{"formula": "Zn4BeS5", "sg": "I-4m2", "xc": "r²SCAN", "per-atom electron population of the occupied Zn(3d) states": 10, "barycentre of the filled part of the Zn 3d band referenced to the valence band edge E_v [eV]": -6.17, "per-atom electron population of the occupied S(3p) states": 5.1, "barycentre of the filled part of the S 3p band referenced to the valence band edge E_v [eV]": -2.71}
{"formula": "Zr2Se3S", "sg": "Pmn2_1, #31", "xc": "r²SCAN+rVV10", "Zr–S nearest-neighbor distance [Å]": 2.56, "Zr–Se nearest-neighbor distance [Å]": 2.68}
{"formula": "Sr2YTaO6", "sg": "P21/c", "xc": "r²SCAN", "density of states effective mass for electrons [m_e]": 0.87, "effective density of states in the conduction band at 300 K [per cm³]": 2e+19, "ΔE to next CB [eV]": 0.05, "hole effective mass m_h* [m_e]": 6.8, "hole DOS effective mass [m_e]": 15, "effective density of states in the valence band at 300 K [per cm³]": 1.5e+21}
{"formula": "WPt4Cu", "sg": "C2/m, #12", "xc": "r²SCAN", "density of states at the Fermi level [per eV per atom]": 0.53}
{"formula": "Na2ZnSiTe4", "sg": "I-42m, #121", "xc": "r²SCAN+rVV10", "average QTAIM charge of Na [e]": 0.86, "average QTAIM charge of Zn [e]": 0.60, "average QTAIM charge of Si [e]": 0.85, "average QTAIM charge of Te [e]": -0.79}
{"formula": "FeCo2Pt", "sg": "I-4m2, #119", "xc": "r²SCAN", "ħω_p [eV]": 6.24, "v_F,rms [×10⁵ m/s]": 5.17, "resistivity–mean free path product (ρλ) [×10⁻¹⁶ Ω m²]": 8.22, "min. plasma freq. [eV]": 5.96, "maximum plasma frequency [eV]": 6.37, "resistivity–mean free path product along the best axis [×10⁻¹⁶ Ω m²]": 7.39}
{"formula": "MnHfSnO6", "sg": "P4_2nm, #102", "case": "Mössbauer signal from 119Sn nuclei", "xc": "r²SCAN", "isomer shift (IS) at the Sn site relative to CaSnO3 or SnO2 [mm/s]": 0.09, "quadrupole splitting ΔE_Q of Sn [mm/s]": 0.41, "electric field gradient (EFG) V_zz at tin nuclei [×10²¹ V/m²]": 4.31, "asymmetry parameter η of the Sn EFG tensor": 0.98}
{"formula": "C32H24N2O8Rh2", "sg": "C2/m, #12", "xc": "HSE", "calculated band gap E_g [eV]": 2.88}
{"formula": "Zn2InGa4", "sg": "Immm, #71", "xc": "r²SCAN", "average QTAIM charge of Zn [e]": 0.06, "average QTAIM charge of In [e]": 0.32, "average QTAIM charge of Ga [e]": -0.11}
{"formula": "BaGa2GeO6", "sg": "C2/c", "xc": "r²SCAN", "convex hull distance ΔE_hull [meV atom⁻¹]": 102, "cohesive energy per atom [eV per atom]": 5.07, "mass density [g/cm^3]": 4.85}
{"formula": "Li2Mg2TeO6", "sg": "C2/m, #12", "xc": "r²SCAN shifted to the HSE06 gap", "refractive index n for 589 nm light polarised almost normal to the a–b plane": 1.72, "index of refraction at 589 nm along a principal axis tilted 5° from a": 1.75, "n (E ∥ b, λ = 589 nm)": 1.77}
{"formula": "Ba2ScPd3Sb4", "sg": "P-4m2, #115", "xc": "r²SCAN+rVV10", "Re ε_r at 633 nm wavelength": 6.0, "dielectric loss factor ε″ at 633 nm wavelength": 9.9}
{"formula": "SrCaPd2", "sg": "P4/mmm, #123", "xc": "r²SCAN", "reflectivity at 450 nm [%]": 47, "reflectivity at 550 nm [%]": 63, "reflectivity at 633 nm [%]": 68, "reflectivity at 650 nm [%]": 69}
{"formula": "Mn", "sg": "Im-3m, #229", "xc": "r²SCAN", "max. atomic-sphere spin moment m_s [μ_B]": 3.84, "total energy of the lowest non-AM ordering minus that of the lowest AM ordering [meV per magnetic atom]": -87, "observed": "Mn (I-43m): ordered moment 0.6 μB (for Mn)"}
{"formula": "Ir2ZnGe", "sg": "P4/mmm, #123", "xc": "r²SCAN", "interband contribution to ε_2 at 3 eV": 13, "interband contribution to ε_2 at 5 eV": 9.1}
{"formula": "CaAgBiS3", "sg": "P21/m", "xc": "r²SCAN", "electron effective mass along b [m_e]": 0.19, "electron m* at 2° relative to the a axis [m_e]": 0.54, "electron effective mass at 2° from c* [m_e]": 5.9}
{"formula": "Ca2Sb2O5", "sg": "Pnma, #62", "xc": "r²SCAN", "m_e* [m_e]": 0.54}
{"formula": "YPtCu", "sg": "P-6m2", "xc": "r²SCAN", "average QTAIM atomic volume of Y [Å3]": 14.9, "average QTAIM atomic volume of Pt [Å3]": 26.3, "average QTAIM atomic volume of Cu [Å3]": 16.5}
{"formula": "La2NiRh4Sn3", "sg": "P-4m2, #115", "xc": "r²SCAN", "per-atom electron population of the occupied Rh(4d) states": 8.5, "centre of gravity of the occupied Rh 4d states with respect to the Fermi energy [eV]": -2.42, "per-atom electron population of the occupied Sn(5s) states": 1.3, "centre of gravity of the occupied Sn 5s states with respect to the Fermi energy [eV]": -8.00, "per-atom electron population of the occupied Sn(5p) states": 2.6, "centre of gravity of the occupied Sn 5p states with respect to the Fermi energy [eV]": -3.10}
{"formula": "TlAg3ZrTe4", "sg": "P-43m, #215", "xc": "r²SCAN+rVV10", "cell volume per atom [Å³ per atom]": 34.4}
{"formula": "UHI2", "sg": "R3m, #160", "xc": "r²SCAN+rVV10 shifted to the HSE06 gap", "calculated optical absorption onset relative to E_g [eV]": 0.10, "direct absorption onset at α = 10 μm⁻¹ [eV]": 2.39, "589 nm absorption coefficient due to k-conserving transitions [per μm]": 0.75, "photovoltaic efficiency limit of a 0.5 μm film from direct optical transitions [%]": 19.2}
{"formula": "Mg7Ag2In", "sg": "P3m1", "xc": "r²SCAN", "reflectivity at 450 nm [%]": 78, "reflectivity at 550 nm [%]": 75, "reflectivity at 633 nm [%]": 71, "reflectivity at 650 nm [%]": 69}
{"formula": "NbWB2", "sg": "Pmc21", "xc": "r²SCAN", "L*": 77, "a* value": 1, "CIELAB b*": 2, "chroma C*": 2}
{"formula": "BaSbBr", "sg": "P2_1/m, #11", "xc": "r²SCAN+rVV10", "elastic modulus c11 [GPa]": 53.9, "elastic modulus c12 [GPa]": 24.5, "elastic modulus c13 [GPa]": 20.6, "elastic modulus c22 [GPa]": 70.4, "elastic modulus c23 [GPa]": 17.6, "elastic modulus c33 [GPa]": 67.3}